CaY₂Ag₂Au in No. 107 | DFT (PBEsol) | bulk modulus K: 66 GPa
Ga5P2As2Sb in R3m, at 3 GPa | DFT (r2SCAN) | dilatation ΔV/V: -3.751 %
MgPd₃Ag₂ in No. 164 | DFT (r2SCAN) (remark: without LO-TO splitting) | highest-frequency Γ mode without LO–TO splitting: 244 1/cm
Y₂Pt₃Si in No. 166 | DFT (LDA) | V/N: 17.3 Å³/atom
Lu2Se3 in P21/m | DFT (r2SCAN) (remark: doubtful) | static dielectric constant κ: 17.6
PdAu₂Zn₂ in No. 166, 4.5 GPa | DFT (r2SCAN) | lowest Γ-point phonon frequency excluding acoustic modes (imaginary reported as negative): 98.87 1/cm
Ca₄NBiTe in No. 63 | vdW-DF-cx (remark: doubtful: it includes the strain energy of another functional's geometry) | formation energy per atom: -1.29 eV/atom
In₂Al₂PAs₃ in No. 160 | DFT (PBEsol) (remark: without LO-TO splitting) | highest-frequency Γ mode without LO–TO splitting: 414 1/cm
TiTaWMo in No. 35 | DFT (PBEsol) | electrical resistivity at 300 K: 16.9 micro-ohm cm
GaAl₄P₂As₃ in No. 160 | DFT (r2SCAN) | hole conductivity effective mass (directional harmonic mean): 0.268 m_e
Na₂ZnSiSe₂S₂ in No. 5 | DFT (PBEsol) | static dielectric constant κ: 10.9
2H-ScCuO2 in P63/mmc, at 2.5 GPa | DFT (r2SCAN) | lattice parameter a: 3.201 angstrom | unit cell dimension c: 11.37 angstrom | volumetric mass density: 4.625 g/cc | mean nearest-neighbour distance: 1.894 angstrom | shortest Sc–neighbor distance in the first coordination shell: 2.111 angstrom | largest Sc–ligand distance in the first coordination shell: 2.111 angstrom; vs experiment: ScCuO2 (P63/mmc) at ambient pressure: a = 3.219, c = 11.404 Å (300 K, diffraction)
zircon-type ScVO₄, 6 GPa | DFT (LDA) (remark: without LO-TO splitting) | highest-frequency Γ mode without LO–TO splitting: 978 1/cm; vs experiment: ScVO4 (I41/amd) at ambient pressure: highest zone-centre phonon 914.2 cm⁻¹ (powder, Raman)
Ba₂SrNa in No. 65 | DFT (PBEsol) (remark: doubtful: it relaxed to a cell whose proportions differ from the given one's by over 8%) | formation energy per atom: 0.02 eV/atom
Rh₅Sn₃ in No. 65 | optB88-vdW (remark: doubtful: it includes the strain energy of another functional's geometry) | formation energy per atom: -0.24 eV/atom
PbV₂O₆ in No. 162 | SevenNet-l3i5 (machine-learned potential) | V/N: 13.3 Å³/atom
Sr₂NiCuSb₂ in No. 187, +1.2% biaxial strain parallel to (0001) | DFT (r2SCAN) | lowest Γ-point phonon frequency excluding acoustic modes (imaginary reported as negative): 61.99 1/cm
Zr₃MoC₂N₂ in No. 187 | rev-vdW-DF2 | formation energy per atom: -1.22 eV/atom
double perovskite LiLa₂NbO₆, -0.5% biaxial strain parallel to (001) | hybrid DFT (HSE06) | calculated bandgap energy: 5.12 eV
Pt2CuLi in Pmmm | DFT (LDA) | calculated bandgap energy: 0.00 eV
Sr₃PbSe₄ in No. 123 | DFT (r2SCAN) | effective mass of electrons: 0.20 m_e
Cs₂KAc₃Te₆ in No. 12 | DFT (PBEsol) | isotropic aggregate VP: 2.760 km/s | transverse sound velocity vt of the polycrystalline aggregate: 1.544 km/s | Debye temperature (elastic): 145.8 K
Hg2MnZnS2Se2 in P1, +1.5% biaxial strain in the (001) plane | hybrid DFT (HSE06) | net magnetic moment μ: 0.00 Bohr magnetons per atom
GaAl₃P₂Bi₂ in No. 160, +1.5% biaxial strain parallel to (0001) | HSE03 | calculated bandgap energy: 0.00 eV